First-principles data

Q: What does optB88-vdW give for NbHfC (space group R3m) (remark: doubtful: it includes the strain energy of another functional's geometry)?
A: The energy of formation is -0.62 eV/atom.

Task: estimate the PBEsol result for CdS (space group P6_3mc).
Answer: bulk modulus 62 GPa
In experiments on CdS (hexagonal, P63mc), the bulk modulus is 61.4 GPa (single crystal, 293 K, Reuss value from single-crystal elastic constants).

Q: What does optB86b-vdW give for zincblende ZnTe ((001) in-plane biaxial strain of -3.6%)?
A: The hole mass (harmonic mean over directions) is 0.179 m_e, the energy relative to the unstrained cell is 15.51 meV/atom and the mean in-plane stress, positive in tension is -2.506 GPa.
Measurements on unstrained ZnTe (zincblende, F-43m) find a hole mass of 0.6 m_e.

Task: estimate the PET-OMAD-S (machine-learned potential) result for stishovite (SiO2) (pressure: 16 GPa).
Answer: shear modulus (Hill average) 226.6 GPa, Young's modulus (Hill average) 561.4 GPa, elastic constant C11 499.2 GPa, elastic constant C12 293.5 GPa, elastic constant C13 224.7 GPa and elastic constant C33 770.6 GPa
When SiO2 (stishovite (rutile structure), P42/mnm) at ambient pressure is measured, the shear modulus is 220 GPa (298 K, isotropic average), the C11 is 453 GPa (298 K), the C12 is 211 GPa (298 K) and the C33 is 776 GPa (298 K). When SiO2 (stishovite, P42/mnm) is measured, the Young's modulus is 536.16 GPa (298 K, isotropic aggregate average from single-crystal elastic constants). When SiO2 (stishovite, P42/mnm) at ambient pressure is measured, the C13 is 204 GPa (Brillouin scattering).

Task: estimate the WC result for Pb2SnLa (space group P4/mmm).
Answer: longitudinal speed of sound in a polycrystal 3.043 km/s, transverse speed of sound in a polycrystal 1.601 km/s and elastic Debye temperature 174.0 K

Task: estimate the PBE result for ZrHf3N4 (space group Pm-3m) (remark: doubtful: it includes the strain energy of another functional's geometry).
Answer: energy of formation -1.87 eV/atom

Q: What does PET-OMAD-S (machine-learned potential) give for LiF (space group Fm-3m) (pressure: 20 GPa)?
A: The volume is 6.6 Å³/atom.
When LiF (Fm-3m) at ambient pressure is measured, the volume is 8.17 Å³/atom (diffraction).

Task: estimate the PBEsol result for AlB2-type VB2 (space group P6/mmm).
Answer: volume 7.7 Å³/atom
Experiment gives VB2 (P6/mmm) a volume of 7.93 Å³/atom (295 K, diffraction).

Task: estimate the PBE result for rock-salt ZnO (space group Fm-3m) (remark: without LO-TO splitting).
Answer: top optical phonon 211 cm-1
Experimentally, ZnO (P63mc) has a highest zone-centre phonon of 552 cm⁻¹ (the silent B1 mode, at 10 K, by inelastic neutron scattering, on a single crystal).

Task: estimate the HSE06@PBE result for BN (space group F-43m) (+3% axial strain along [110] at fixed cross-section).
Answer: calculated band gap 5.53 eV
Measurements on unstrained BN (cubic, F-43m) find a band gap of 6.0 eV.

Q: What does vdW-DF-C09 give for C15 ZrMo2 (space group Fd-3m) (at 2.5 GPa)?
A: The calculated band gap is 0.00 eV.
Measurements on ZrMo2 (Laves, Fd-3m) at ambient pressure find a band gap of 0 eV (a metal, no gap).

Task: estimate the PBE result for ScInAlN3 (space group P3m1).
Answer: energy of formation -0.83 eV/atom